BTe3O3F15 (P63/m): theory against experiment

Volume: calculated: rVV10 14.42 Å³/atom; HSE06+D3 14.94 Å³/atom; PET-OMAD-S+D3(BJ) (machine-learned potential) 15.25 Å³/atom; r2SCAN+D3(BJ) 14.13 Å³/atom; r2SCAN+rVV10 13.73 Å³/atom | lab: 15.40 Å³/atom (diffraction)
Lattice constant c: calculated: HSE06+D3 9.033 Å | lab: 9.207 Å (diffraction)
Lattice constant a: calculated: HSE06+D3 9.166 Å | lab: 9.218 Å (diffraction)